Computed values

YSc3In2N6 [Pmm2], neutral N interstitial, 24-atom cell; PBE; maximum host-atom displacement: 0.461 Å
LiAgCl2 [P4/mmm], (110) surface, 13.3 Å film; RPBE; EA: 3.3 eV
InSbTe3 [R3m], sheet, 1 layer; PBE+D3(BJ); cleavage energy: 0.5 J/m^2
NbTaBi₂Se₈, 2D slab; HSE06; workfunction: 5.6 eV
ZnHg₂SSe₂ [Cm, #8]; Stillinger-Weber (force field); cell volume per atom: 25 Å³ per atom
Hf₅N₅O₂ [C2/m, #12], neutral point defect V_O, 36-atom supercell; PBE; mean density of states in a window of roughly ±0.4 eV centred on E_F: 0.141 states/eV per atom
ordered Sn₀.₁₂₅Si₀.₈₇₅ [P-4m2, #115]; r2SCAN; unit-cell parameter a: 3.938 Å; c lattice constant: 11.20 Å
In₂Ru [Fddd, #70], neutral point defect V_Ru, 24-atom supercell; PBEsol; mean outward relaxation of the nearest neighbours around the defect: -0.012 Å; maximum host-atom displacement: 0.068 Å
AlBiS₃ [P3m1, #156], 2D slab, 1 ML; MACE-MPA-0+D3(BJ) (machine-learned potential); cleavage energy: 0.3 J/m^2
ordered In₀.₅Ga₀.₅As [P3m1, #156], point defect Ge_In (site 1 of 2), on 1 of 8 sublattice sites; r2SCAN; calculated occupied-unoccupied gap: 0.000 eV
ZnCdMg₂O₄ [P3m1, #156], (11-20) facet, 6.7 Å thick film; MACE-MPA-0+D3(BJ) (machine-learned potential); E_surf: 1.3 J/m^2
ZrSiC₂ [R3m, #160]; r2SCAN; calculated band gap E_g: 1.3 eV
Al₂AsPO₈ [P222, #16], neutral point defect As_Al (site 2 of 2), 24-atom supercell; HSE06@PBE; calculated largest spacing between adjacent energy levels near the Fermi level: 3.838 eV; calculated occupied-unoccupied gap: 3.838 eV
MoSSe [Cm, #8], point defect Bi_Mo (next to 2 S and 4 Se), on 1 of 8 sublattice sites; HSE03 (remark: doubtful: the moment doesn't fit the electron count, so bands are partly filled on this k-mesh); net spin magnetisation per cell: 1.498 μB; maximum site-projected spin moment: 0.330 μB
TaScC₂ [R-3m, #166], (11-20) facet, 6.3 Å thick film; PET-MAD-S 1.6 (machine-learned potential); E_surf: 3.2 J/m^2
ThCr2Si2-type Rh₂BaAs₂ [I4/mmm, #139], (101) facet, 7.7 Å thick film; MACE-MPA-0 (machine-learned potential); E_surf: 0.7 J/m^2
trigonal Se; PBE+D3(BJ); CBM effective mass: 0.09 m₀
MoPt2-type Pt₂V [Immm, #71]; LDA; mean density of states in a window of roughly ±0.2 eV centred on E_F: 0.725 states/eV per atom; mean Fermi speed: 4.425 10⁵ m/s
ordered ZrGe₀.₇₅Sn₀.₂₅ [P3m1, #156], point defect Sb_Ge (next to 3 Sn and 3 Zr), doped with 8.33% antimony, biaxially strained by +2.4% in the ordered crystal's own (0001) plane; LDA; mean density of states in a window of roughly ±0.4 eV centred on E_F: 0.760 states/eV per atom
Ti, (0001)-cut slab, around 12 angstroms thick, outermost titanium swapped out for tantalum; PBEsol+SOC; calculated band gap E_g: 0.0 eV
SnC [R3m, #160], neutral point defect Cuᵢ, 32-atom supercell; PBE+D3(BJ); mean density of states in a window of roughly ±0.4 eV centred on E_F: 0.121 states/eV per atom
MoTiGe₂Si₂ [C2, #5], (100) facet, 4.2 Å thick film; PBE; mean density of states in a window of roughly ±0.2 eV centred on E_F: 0.489 states/eV per atom
GaInAu [F-43m, #216], point defect Pb_In, on 1 of 8 sublattice sites; PBE (remark: doubtful); mean density of states in a window of roughly ±0.4 eV centred on E_F: 0.311 states/eV per atom
PbTaPCl [P3m1, #156]; PBE+D3(BJ); lowest Γ-point phonon frequency excluding acoustic modes (imaginary reported as negative): 28.41 cm⁻¹
Hf3Ti2N5 [Immm]; PBE; mean density of states in a window of roughly ±0.4 eV centred on E_F: 0.408 states/eV per atom
CoNiSbI [P3m1], (11-20) surface, 7.8 Å film; PBEsol; workfunction: 4.4 eV
kyanite (Al₂SiO₅) [P-1, #2], neutral point defect V_Si (site 1 of 2), 32-atom supercell, elemental reference states; PBEsol; E_form: 15.2 eV
AuNa₂As [Cmcm, #63]; PBE; unit-cell parameter a: 8.927 Å; lattice parameter b: 7.081 Å; c lattice constant: 5.917 Å; vs measured: a = 8.871 Å (on the paper's own axes)
h-MgO, (11-20) facet, 8.8 Å thick film; LDA; EA: 2.4 eV; vs measured: MgO (Fm-3m): electron affinity = 1 eV
ordered Sn₀.₂Si₀.₈C [P3m1, #156], point defect Ge_Sn, on 1 of 4 sublattice sites; PBE (remark: doubtful: it includes the strain energy of another functional's geometry); energy of substitution: -1.7 eV
NiCoAs₂ [Pnnm, #58]; r2SCAN; mean density of states in a window of roughly ±0.2 eV centred on E_F: 0.652 states/eV per atom
ScGeSbTe₄ [R3m, #160], 2D slab, 1 ML; LDA; cleavage energy: 0.2 J/m^2